Calculated properties

| crystal | space group | case | theory | remark | maximum zone-center phonon frequency (no LO-TO splitting) [cm⁻¹] | experiment |
|---|---|---|---|---|---|---|
| trigonal InB$_2$P$_2$Sb | P3m1 | - | PBEsol | without LO-TO splitting | 699 | - |
| hexagonal Cu-Sn-Bi compound CuSnBi | P6$_3$mc | - | r2SCAN | without LO-TO splitting | 171 | - |
| cubic Sc-Nb-Al compound ScNbAl$_4$ | F$\bar{4}$3m | - | HSE06 | without LO-TO splitting | 523 | - |
| tetragonal Fr$_2$RbH$_3$ (francium rubidium hydride) | I4/mmm | -1% biaxial strain in the (100) plane | r2SCAN | without LO-TO splitting | 653 | - |
| trigonal RbPtO$_6$I | P312 | - | PBEsol | without LO-TO splitting | 644 | - |
| CrFeCoSn | F-43m | - | PET-OMat-S (machine-learned potential) | without LO-TO splitting | 232 | - |
| zinc-blende MgSe | F-43m | +1.5% biaxial strain in the (111) plane | r2SCAN | without LO-TO splitting | 268 | - |
| hexagonal ZnMoN$_2$ (zinc molybdenum nitride) | P6$_3$/mmc | +1.5% biaxial strain in the (10-10) plane, other dimensions held | HSE06 | without LO-TO splitting | 750 | - |
| cubic potassium metatantalate | Pm$\bar{3}$m | started as Pm-3m | PBEsol | without LO-TO splitting | 533 | highest zone-centre phonon 543 cm⁻¹ (powder, 300 K, infrared reflectivity) |
| tetragonal Ir-Ni compound Ir$_5$Ni | P4/mmm | +2% biaxial strain in the (110) plane, other dimensions held | HSE06 | without LO-TO splitting | 238 | - |
| tetragonal In$_4$GaAs$_4$Sb | I$\bar{4}$m2 | - | PBEsol | without LO-TO splitting | 234 | - |
| tetragonal Ca-Fe-Al compound CaFe$_2$Al$_3$ | P4/mmm | on the lattice of CaRu2Al3 | HISS | without LO-TO splitting | 318 | - |